{"compound": "SbSe2", "space_group": "C2/m, #12", "system": "under biaxial strain of -1% in the (001) plane", "method": "HSE06+D3", "a-axis lattice constant [angstrom]": 16.05, "b [angstrom]": 4.006, "cell parameter along the c axis [angstrom]": 12.38, "theoretical density [g cm⁻³]": 5.670, "nearest-neighbor distance averaged over all atoms [angstrom]": 2.503, "shortest Se–neighbor distance in the first coordination shell [angstrom]": 2.349}
{"compound": "CH5NS2", "space_group": "Pc, #7", "system": "P = 4 GPa", "method": "HSE06+D3", "a-axis lattice constant [angstrom]": 3.776, "b [angstrom]": 5.186, "cell parameter along the c axis [angstrom]": 9.966, "theoretical density [g cm⁻³]": 1.620, "nearest-neighbor distance averaged over all atoms [angstrom]": 1.184, "mean radius of the first coordination shell around the sulfur site [angstrom]": 1.659}
{"compound": "Co-Pt compound Co2Pt", "space_group": "P-3m1, #164", "system": "under biaxial strain of +1% in the (0001) plane", "method": "DFT (PBEsol)", "a-axis lattice constant [angstrom]": 2.641, "cell parameter along the c axis [angstrom]": 6.182, "theoretical density [g cm⁻³]": 13.92, "nearest-neighbor distance averaged over all atoms [angstrom]": 2.479, "shortest Co–neighbor distance in the first coordination shell [angstrom]": 2.398, "distance from Co to its farthest first-shell neighbor [angstrom]": 2.649}
{"compound": "CuIrCl6", "space_group": "C2/m", "method": "rev-vdW-DF2", "a-axis lattice constant [angstrom]": 6.224, "b [angstrom]": 9.977, "cell parameter along the c axis [angstrom]": 6.187, "theoretical density [g cm⁻³]": 4.418, "nearest-neighbor distance averaged over all atoms [angstrom]": 2.297, "β (conventional cell) [°]": 113.6}
{"compound": "carbon dioxide (CO2)", "space_group": "P42/mnm, #136", "system": "P = 6 GPa", "method": "r2SCAN+rVV10", "a-axis lattice constant [angstrom]": 3.812, "cell parameter along the c axis [angstrom]": 4.373, "theoretical density [g cm⁻³]": 2.301, "nearest-neighbor distance averaged over all atoms [angstrom]": 1.158, "shortest C–neighbor distance in the first coordination shell [angstrom]": 1.158, "distance from C to its farthest first-shell neighbor [angstrom]": 1.158, "experiment": "CO2 (cubic, Pa-3) at ambient pressure: density 1.56 g/cm³ (194 K)"}
{"compound": "Al2TaNbO8", "space_group": "Pnc2", "system": "at 12 GPa", "method": "DFT (PBEsol)", "a-axis lattice constant [angstrom]": 4.697, "b [angstrom]": 4.405, "cell parameter along the c axis [angstrom]": 11.13, "theoretical density [g cm⁻³]": 6.570, "nearest-neighbor distance averaged over all atoms [angstrom]": 1.861, "⟨d⟩ from the Al site to its 6 NNs [angstrom]": 1.867}
{"compound": "MgHgZn2Te2Se2", "space_group": "P1", "method": "hybrid DFT (HSE06)", "a-axis lattice constant [angstrom]": 6.120, "b [angstrom]": 6.128, "cell parameter along the c axis [angstrom]": 7.408, "theoretical density [g cm⁻³]": 5.625, "nearest-neighbor distance averaged over all atoms [angstrom]": 2.568}
{"compound": "Sc5AlTe4 (scandium aluminum telluride)", "space_group": "I4/m, #87", "system": "P = 0.5 GPa", "method": "DFT (r2SCAN)", "a-axis lattice constant [angstrom]": 9.265, "cell parameter along the c axis [angstrom]": 5.822, "theoretical density [g cm⁻³]": 5.065, "nearest-neighbor distance averaged over all atoms [angstrom]": 2.826, "⟨d⟩ from the Al site to its 6 NNs [angstrom]": 2.793}
{"compound": "AgNiI4 (silver nickel iodide)", "space_group": "C2, #5", "method": "DFT (PBEsol)", "a-axis lattice constant [angstrom]": 8.526, "b [angstrom]": 10.98, "cell parameter along the c axis [angstrom]": 6.014, "theoretical density [g cm⁻³]": 5.549, "nearest-neighbor distance averaged over all atoms [angstrom]": 2.511, "β (conventional cell) [°]": 134.2}
{"compound": "iron distannide (FeSn2)", "space_group": "Fddd, #70", "system": "FM", "method": "DFT (PBEsol)", "a-axis lattice constant [angstrom]": 5.302, "b [angstrom]": 9.258, "cell parameter along the c axis [angstrom]": 17.93, "theoretical density [g cm⁻³]": 8.852, "nearest-neighbor distance averaged over all atoms [angstrom]": 2.712}
{"compound": "Ti-Ru-Al compound TiRu5Al4", "space_group": "P4/mmm, #123", "method": "DFT (r2SCAN)", "a-axis lattice constant [angstrom]": 3.010, "cell parameter along the c axis [angstrom]": 14.93, "theoretical density [g cm⁻³]": 8.116, "nearest-neighbor distance averaged over all atoms [angstrom]": 2.595, "shortest Ti–neighbor distance in the first coordination shell [angstrom]": 2.618, "distance from Ti to its farthest first-shell neighbor [angstrom]": 2.618}
{"compound": "C6H4ClNO2", "space_group": "P-1, #2", "system": "P = 4.5 GPa", "method": "HSE06+D3", "a-axis lattice constant [angstrom]": 3.448, "b [angstrom]": 5.477, "cell parameter along the c axis [angstrom]": 13.99, "theoretical density [g cm⁻³]": 2.028, "nearest-neighbor distance averaged over all atoms [angstrom]": 1.193, "shortest C–neighbor distance in the first coordination shell [angstrom]": 1.076, "experiment": "C6H4ClNO2 (P-1): a = 3.741, b = 5.761, c = 14.737 Å (single crystal, 90 K, single-crystal X-ray diffraction, on the paper's own axes)"}
{"compound": "L10 RhV", "method": "DFT (r2SCAN)", "a-axis lattice constant [angstrom]": 2.719, "cell parameter along the c axis [angstrom]": 3.624, "theoretical density [g cm⁻³]": 9.534, "nearest-neighbor distance averaged over all atoms [angstrom]": 2.642, "shortest V–neighbor distance in the first coordination shell [angstrom]": 2.642, "distance from V to its farthest first-shell neighbor [angstrom]": 2.719, "experiment": "a = 2.749, c = 3.595 Å (diffraction)"}
{"compound": "Sc-Pt-Pd-Ni compound Sc4Pt2PdNi", "space_group": "R-3m, #166", "method": "DFT (r2SCAN)", "a-axis lattice constant [angstrom]": 4.609, "cell parameter along the c axis [angstrom]": 22.58, "theoretical density [g cm⁻³]": 8.815, "nearest-neighbor distance averaged over all atoms [angstrom]": 2.779, "shortest Sc–neighbor distance in the first coordination shell [angstrom]": 2.769, "distance from Sc to its farthest first-shell neighbor [angstrom]": 3.256}
{"compound": "Ti-Fe-Cd compound TiFe2Cd", "space_group": "P4/mmm, #123", "method": "DFT (r2SCAN)", "remark": "doubtful", "a-axis lattice constant [angstrom]": 3.164, "cell parameter along the c axis [angstrom]": 6.046, "theoretical density [g cm⁻³]": 7.460, "nearest-neighbor distance averaged over all atoms [angstrom]": 2.650}
{"compound": "β-oxygen (O)", "system": "under biaxial strain of -2% in the (0001) plane", "method": "HSE06+D3", "remark": "doubtful: two programs disagree under rVV10", "a-axis lattice constant [angstrom]": 3.356, "cell parameter along the c axis [angstrom]": 11.35, "nearest-neighbor distance averaged over all atoms [angstrom]": 1.210, "shortest O–neighbor distance in the first coordination shell [angstrom]": 1.210, "distance from O to its farthest first-shell neighbor [angstrom]": 1.210, "experiment": "unstrained O (β, rhombohedral, R-3m): a = 3.307, c = 11.256 Å (28 K, hexagonal axes)"}
{"compound": "Mg-Y-Ir compound MgYIr4", "space_group": "F-43m, #216", "method": "DFT (PBEsol)", "a-axis lattice constant [angstrom]": 7.401, "theoretical density [g cm⁻³]": 14.46, "nearest-neighbor distance averaged over all atoms [angstrom]": 2.763}
{"compound": "Gd7Cu8Ge10 (gadolinium copper germanide)", "space_group": "Cmmm, #65", "method": "PBE+U", "a-axis lattice constant [angstrom]": 6.747, "b [angstrom]": 32.34, "cell parameter along the c axis [angstrom]": 4.282}
{"compound": "AlGa5N2As4", "space_group": "P3m1, #156", "method": "DFT (r2SCAN)", "a-axis lattice constant [angstrom]": 3.759, "cell parameter along the c axis [angstrom]": 18.46, "theoretical density [g cm⁻³]": 5.168, "nearest-neighbor distance averaged over all atoms [angstrom]": 2.213}
{"compound": "TaTiSi3C5", "space_group": "Cm", "method": "DFT (r2SCAN)", "a-axis lattice constant [angstrom]": 10.49, "b [angstrom]": 3.183, "cell parameter along the c axis [angstrom]": 7.995, "theoretical density [g cm⁻³]": 5.324, "nearest-neighbor distance averaged over all atoms [angstrom]": 1.919, "β (conventional cell) [°]": 119.3}
{"compound": "Co2PtNiSi4", "space_group": "Amm2", "method": "DFT (r2SCAN)", "a-axis lattice constant [angstrom]": 3.362, "b [angstrom]": 5.920, "cell parameter along the c axis [angstrom]": 9.618, "theoretical density [g cm⁻³]": 8.396, "nearest-neighbor distance averaged over all atoms [angstrom]": 2.341}
{"compound": "YAP (yttrium monoaluminate)", "system": "under biaxial strain of +2% in the (100) plane", "method": "DFT (r2SCAN)", "a-axis lattice constant [angstrom]": 5.238, "b [angstrom]": 7.523, "cell parameter along the c axis [angstrom]": 5.284, "theoretical density [g cm⁻³]": 5.228, "nearest-neighbor distance averaged over all atoms [angstrom]": 1.989, "shortest O–neighbor distance in the first coordination shell [angstrom]": 1.913, "experiment": "YAlO3 (orthorhombic, Pnma): density 5.35 g/cm³ (single crystal, undoped); YAlO3 (perovskite, Pnma): a = 3.68 Å (cubic or pseudocubic cell, on the paper's own axes)"}
{"compound": "C2Cl4N3P", "space_group": "Cmcm", "method": "HSE06+D3", "a-axis lattice constant [angstrom]": 7.291, "b [angstrom]": 12.88, "cell parameter along the c axis [angstrom]": 8.769, "theoretical density [g cm⁻³]": 1.927, "nearest-neighbor distance averaged over all atoms [angstrom]": 1.553, "shortest N–neighbor distance in the first coordination shell [angstrom]": 1.306}
{"compound": "Cu2CdGeTe4", "space_group": "I-4", "system": "-4.5% biaxial strain in the (001) plane", "method": "DFT (r2SCAN)", "a-axis lattice constant [angstrom]": 5.849, "cell parameter along the c axis [angstrom]": 12.91, "theoretical density [g cm⁻³]": 6.183, "nearest-neighbor distance averaged over all atoms [angstrom]": 2.587, "shortest Te–neighbor distance in the first coordination shell [angstrom]": 2.548, "distance from Te to its farthest first-shell neighbor [angstrom]": 2.781, "experiment": "unstrained Cu2CdGeTe4 (stannite, I-42m): density 6.12 g/cm³ (300 K, X-ray)"}